{"compound": "Mo3S4Se2", "space_group": "Cm", "system": "at 6 GPa", "method": "rev-vdW-DF2", "volume [Å³ per atom]": 17.0}
{"compound": "La2CuO4", "space_group": "Cmce", "system": "-1% biaxial strain in the (001) plane", "experimental value": "unstrained La2CuO4 (Cmce): volume 13.58 Å³/atom (diffraction)", "method": "PET-OMAD-S (machine-learned potential)", "remark": "doubtful: it relaxed to a cell whose proportions differ from the given one's by over 8%", "volume [Å³ per atom]": 13.7}
{"compound": "tetragonal Cd1 Cu2 Sn1 Te4", "space_group": "I-42m", "method": "DFT (PBEsol)", "volume [Å³ per atom]": 29.5}
{"compound": "CsCl-type YAs", "space_group": "Pm-3m", "experimental value": "YAs (Fm-3m): volume 24.21 Å³/atom (diffraction)", "method": "DFT (r2SCAN)", "volume [Å³ per atom]": 22.8}
{"compound": "cubic Co1 V3", "space_group": "Pm-3n", "system": "-1% (110) biaxial strain", "method": "HISS", "volume [Å³ per atom]": 11.8}
{"compound": "orthorhombic Al1 F5 Ta1", "space_group": "Immm", "method": "DFT (PBEsol)", "remark": "doubtful: a missing or small moment may come from starting with too little spin, or none", "volume [Å³ per atom]": 12.7}
{"compound": "cubic F1 K3 O4 Te1", "space_group": "P-43m", "method": "DFT (r2SCAN)", "volume [Å³ per atom]": 20.2}
{"compound": "orthorhombic Be1 Cd1 Se3 Zn1", "space_group": "Imm2", "system": "-3.6% [010] uniaxial strain", "method": "MACE-MPA-0 (machine-learned potential)", "volume [Å³ per atom]": 22.9}